compound; space group; case; lab value; theory; remark; result
zincblende AlAs; F-43m; -; highest zone-centre phonon 363 cm⁻¹ (zinc blende, Raman); PBEsol; without LO-TO splitting; maximum zone-center phonon frequency (no LO-TO splitting) 353 1/cm
BaCd2P2 (barium cadmium phosphide); P-3m1; -; band gap 1.46 eV (powder, photoluminescence); WC; -; calculated Eg 0.6 eV
Cd5Hg3S8 (cadmium mercury sulfide); P3m1; P3m1 ordering, 38% unlike pairs; -; PBEsol; -; E_form -0.5 eV/atom
CuGaSe2 (copper gallium selenide); Ibam; -; CuGaSe2 (I-42d): volume 21.76 Å³/atom (293 K, diffraction); r²SCAN+D3(BJ); -; volume 22 Å^3/atom